First-principles data

Q: What does optB88-vdW give for Mg$_{2}$LiPd$_{3}$In$_{2}$ (space group P-4m2, no. 115) (remark: doubtful: it includes the strain energy of another functional's geometry)?
A: The formation energy per atom is -0.6 eV/atom.

Task: estimate the GGA-PBE result for LiBaGaF$_{6}$ (space group P-31c, no. 163).
Answer: unit-cell edge length a 5.326 Å, cell parameter along the c axis 11.18 Å, crystal density 3.965 g cm⁻³, nearest-neighbor distance averaged over all atoms 2.026 Å, shortest Ga nearest-neighbour distance 1.933 Å and longest center-to-vertex distance in the Ga coordination polyhedron 1.933 Å

Q: What does GGA-PBEsol give for BaAl$_{2}$SnO$_{6}$ (space group R32, no. 155) (P = 7.5 GPa)?
A: The electron effective mass m* is 0.20 m_0.

Q: What does GGA-PBEsol give for HgZnSSe (space group P4/mmm, no. 123)?
A: The formation energy per atom is -0.2 eV/atom.

Task: estimate the GGA-PBEsol result for ordered Hf$_{0.5}$Zr$_{0.5}$Si (space group Cmmm, no. 65) (remark: doubtful: it includes the strain energy of another functional's geometry).
Answer: formation energy per atom -0.6 eV/atom

Task: estimate the SCAN result for ordered Hg$_{0.5}$Zn$_{0.5}$S (space group Cm, no. 8) (uniaxial [010] strain of -1.5%).
Answer: electron effective mass m* 0.10 m_0

Q: What does PBEsol+U give for BaCoSO (space group Cmcm, no. 63) (under biaxial strain of +2% in the (100) plane, other dimensions fixed)?
A: The largest atomic spin magnetic moment is 2.624 μB.
Experimentally, BaCoSO (Cmcm) has an ordered moment of 2.75 μB (for Co, at 3.5 K, by neutron diffraction, on a powder).

Q: What does GGA-PBEsol give for ordered Ga$_{0.75}$Al$_{0.25}$P (space group P3m1, no. 156)?
A: The unit-cell edge length a is 3.839 Å, the cell parameter along the c axis is 12.65 Å, the crystal density is 3.704 g cm⁻³, the nearest-neighbor distance averaged over all atoms is 2.355 Å, the shortest P nearest-neighbour distance is 2.354 Å and the longest center-to-vertex distance in the P coordination polyhedron is 2.375 Å.

Q: What does GGA-PBEsol give for CdHgSTe (space group P3m1, no. 156) (under uniaxial strain of +2.4% in the [0001] direction, other dimensions fixed)?
A: The E$_{strain}$ is 3.939 meV per atom and the uniaxial normal stress (compression negative) is 1.896 GPa.

Task: estimate the PBE+D3(BJ) result for TaAs$_{2}$ (space group I4/mmm, no. 139).
Answer: crystal density 11.24 g cm⁻³, nearest-neighbor distance averaged over all atoms 2.761 Å, unit-cell edge length a 3.395 Å, cell parameter along the c axis 8.479 Å and mean distance between the tantalum site and the 8 closest atoms 2.768 Å
In the lab, TaAs2 (NbAs2 type, C2/m) shows a density of 10.34 g/cm³ (X-ray density, X-ray diffraction).

Task: estimate the MACE-MPA-0 (machine-learned potential) result for SrCaSn2O6 (space group Fm-3m) (remark: without LO-TO splitting).
Answer: maximum zone-center phonon frequency (no LO-TO splitting) 799 cm-1

Task: estimate the EAM (force field) result for Fe8Co5Ni3 (space group P2/m) (remark: doubtful: it relaxed to a cell whose proportions differ from the given one's by over 8%; without LO-TO splitting).
Answer: maximum zone-center phonon frequency (no LO-TO splitting) 302 cm-1